Task: estimate the PBEsol result for the Al_Si defect (6-fold site) in ordered Ge₁.₅Si₁.₅N₄ (space group No. 166) (1 in 6).
Answer: unit-cell parameter a 5.676 angstrom, lattice parameter c 13.88 angstrom, average nearest-neighbor distance at the 6-coordinate dopant site 1.990 angstrom and change in average atomic volume 1.147 %

Task: estimate the SCAN result for the neutral Vac_Sb defect in Al₄Bi₂PSb (space group No. 156) (32-atom cell, from the pure elements).
Answer: E_form 3.10 eV

Q: What does r2SCAN give for a (010)-oriented surface of Ag₂BaS₄Sn (space group No. 23) (3.6 Å film)?
A: The surface formation energy is 0.29 J/m².

Q: What does PBE give for the Al_Pb defect in antifluorite Mg₂Pb (12.5% Al)?
A: The electronic density of states near the Fermi level (within about 0.4 eV) is 0.197 states/eV per atom.

Q: What does revPBE give for the Cl_O defect (site 3 of 4) in ordered Hf₀.₂₅Ti₀.₇₅O₂ (space group No. 10) (12.5% Cl)?
A: The total spin moment ms of the cell is 0.999 μ_B and the largest local spin magnetic moment μ_spin is 0.337 μ_B.

Task: estimate the revPBE+D3 result for a (100)-oriented surface of Cd₂Hg₂S₅Zn (space group No. 44) (4.1 Å film).
Answer: E_vac − E_CBM 3.78 eV

Q: What does LDA give for a (001)-oriented surface of Mo₂Ti (space group No. 69) (13.1 Å film) (remark: doubtful: it includes the strain energy of another functional's geometry)?
A: The surface formation energy is 3.13 J/m².

Q: What does PBEsol give for a (010)-oriented surface of Ge₂SeSnTe₂ (space group No. 8) (6.3 Å film)?
A: The surface formation energy is 0.42 J/m².

Q: What does PBEsol give for a (001)-oriented surface of AgCa (space group No. 63) (4.6 Å film)?
A: The electronic density of states near the Fermi level (within about 0.2 eV) is 0.396 states/eV per atom.

Q: What does LDA give for a two-dimensional (2D) nanosheet of Ge₄SSeTe₂ (space group No. 6) (2 layers) (remark: doubtful)?
A: The E_vac − E_CBM is 4.30 eV.

Task: estimate the rev-vdW-DF2 result for the Cl_Se defect (next to 3 Sb) in GeSb₂Se₄ (space group No. 160) (1 in 16).
Answer: substitution energy -0.09 eV

Q: What does PBEsol give for a (100)-oriented surface of ordered InSe₀.₅S₀.₅ (space group No. 31) (6.1 Å film)?
A: The nearest-neighbor distance averaged over all atoms is 2.496 angstrom, the geometric slab thickness excluding atomic radii is 4.419 angstrom and the min. internuclear distance is 2.359 angstrom.

Q: What does PBEsol give for MoTaW₃ (space group No. 42)?
A: The ΔEf is -0.05 eV atom⁻¹.

Task: estimate the r2SCAN result for CoSiTi (space group No. 189) (remark: doubtful: it includes the strain energy of another functional's geometry).
Answer: ΔEf -0.74 eV atom⁻¹

Task: estimate the PBE result for the neutral Vac_O defect (site 1 of 5) in a sheet of Nb₂O₅ (28-atom cell).
Answer: E_vac − E_CBM 6.24 eV

Q: What does PBEsol give for the (10-10) surface of HfTi2N3 (space group P-3m1) (5.3 Å film)?
A: The surface formation energy is 3.01 J/m².

Task: estimate the LDA result for a two-dimensional (2D) nanosheet of alpha-GeS (2 layers).
Answer: calculated minimum vertical band gap 1.452 eV
As measured, bulk GeS (Pnma) has a smallest direct gap of 1.59 eV (single crystal, 295 K, photoreflectance).

Task: estimate the PBE+D3(BJ) result for a two-dimensional (2D) nanosheet of GeSSe₃Sn (space group No. 8) (2 layers) (remark: doubtful).
Answer: electron effective mass 0.31 m₀

Q: What does PBE give for the neutral Cu_In defect in AlCu₂InO₄ (space group No. 164) (32-atom cell, from the pure elements) (remark: doubtful: it includes the strain energy of another functional's geometry)?
A: The E_form is 1.60 eV.

Task: estimate the PBEsol result for a (001)-oriented surface of R-MnO₂ (7.0 Å film) (remark: not the ground state).
Answer: largest local spin magnetic moment μ_spin 2.803 μ_B

Task: estimate the MACE-MPA-0+D3(BJ) (machine-learned potential) result for LaO₃Y (space group No. 12).
Answer: volume 14.9 Å³/atom

Q: What does RPBE give for a (111) film of Mg3Cd (about 13 Å thick, with Al for the outermost Cd) (remark: doubtful)?
A: The electronic density of states near the Fermi level (within about 0.2 eV) is 0.419 states/eV per atom.

Q: What does PET-OMat-S (machine-learned potential) give for a neutral Te vacancy (site 3 of 4) in MoWTe4 (space group P-1) (24-atom cell, from the pure elements) (remark: doubtful: it includes the strain energy of another functional's geometry)?
A: The E_form is 2.98 eV.

Task: estimate the r2SCAN result for the (110) surface of anatase TiO2 (space group I41/amd) (6.7 Å film).
Answer: VBM depth below vacuum 6.81 eV
As measured, TiO2 (anatase, I41/amd) has an ionisation energy of 7.3 eV (valence band maximum relative to vacuum).